Computed values

crystal  symmetry  case  theory  volume [Å³/atom]  experiment
SiO2  P6222  -1% biaxial strain in the (0001) plane  Vashishta (force field)  13  unstrained SiO2 (P6222): volume = 13.23 Å³/atom (diffraction)